According to PET-MAD-S 1.6 (machine-learned potential), WZrO5 (Pmm2, No. 25) has a volume of 13.3 Å³ per atom.
According to PW91, Cd3Pd (Pm-3m, No. 221) (+1.5% strain applied along the [001] axis) has a volume of 19.4 Å³ per atom.
At the GGA-PBE level, Al7InN4P4 (Cm) (+3% biaxial strain in the (010) plane) shows a volume of 16.3 Å³ per atom.
According to r²SCAN, Al2GaIn2Sb5 (Cm, No. 8) (biaxial ε∥ = -4.5%, (001) plane) has a volume of 29.9 Å³ per atom.
According to LDA, Hf3SnO8 (P3m1, No. 156) has a volume of 29.0 Å³ per atom.
At the GGA-PBEsol level, Pd3Rb2Se4 (Fddd, No. 70) shows a volume of 26.3 Å³ per atom.
According to GGA-PBEsol, Sn2Si4C3Ge3 (Cm) has a volume of 16.9 Å³ per atom.
When CuInSe (F-43m) is measured, the volume is 16.16 Å³/atom (diffraction). At the SevenNet-l3i5 (machine-learned potential) level, CuInSe (Cmme, No. 67) shows a volume of 32.1 Å³ per atom.
According to GGA-PBEsol, Sn5C3 (Pm) (at 3 GPa) has a volume of 18.0 Å³ per atom.
At the PET-OMAD-S (machine-learned potential) level, ZnMg5O6 (C2/m, No. 12) shows a volume of 9.4 Å³ per atom.
At the PET-OMat-S (machine-learned potential) level, ordered Ge1.5Si1.5N4 (R3, No. 146) shows a volume of 10.7 Å³ per atom.
At the GGA-PBE level, SnCd2GeO6 (R3, No. 146) shows a volume of 12.7 Å³ per atom.